We ran B3LYP on barium platinate in Cmcm (cell parameters taken from SrPtO3) and found that its calculated band-gap energy is 2.75 eV. When Ga2AgPd2 in P-3m1 is calculated with LAK, the calculated band-gap energy is 0.00 eV. When AlB2N3 in P63mc (at 8 GPa) is calculated with PBEsol, the calculated minimum direct energy gap is 4.850 eV. When AlZn3Ba in I4mm is calculated with optB88-vdW, the E_f is -0.26 eV/atom. When CuCa3Sr in Pm-3m (cell parameters taken from SrCa3Pt) is calculated with HSE06 (remark: doubtful), the DOS within ~0.2 eV of E_F is 1.158 states/eV per atom. When ordered CaS0.5Se0.5 in R3m is calculated with HSE06, the theoretical density is 3.181 g/cm3, the mean nearest-neighbour distance is 2.891 Å, the cell parameter a is 4.046 Å, the lattice constant c is 21.12 Å and the average Ca-site bond length (6 nearest neighbors) is 2.926 Å. When GaAl2AsN2 in P3m1 is calculated with r2SCAN, the cell volume per atom is 14.5 A^3/atom. When ordered Sn0.25Ge0.625Si0.125 in P3m1 (under uniaxial strain of +1.5% in the [0001] direction) is calculated with AM05, the cell volume per atom is 25.9 A^3/atom. We ran SevenNet-0 (machine-learned potential) on PbNiPtCd in F-43m and found that its bulk modulus K is 120 GPa. When CuAcOTe in P4/nmm is calculated with r2SCAN (remark: without LO-TO splitting), the highest Γ-point phonon frequency is 402 cm^-1. We ran r2SCAN on SrLi4Sb2 in R-3m ([1-100]–[0001] shear strain: +1.5%) and found that its elastic strain energy is 0.341 meV per atom and its shearing stress is 0.312 GPa. When lead monoxide in Fm-3m is calculated with PBEsol+D3(BJ), the cell volume per atom is 16.8 A^3/atom. Measurements on PbO (P4/nmm) find a volume of 19.65 Å³/atom (30 K, diffraction).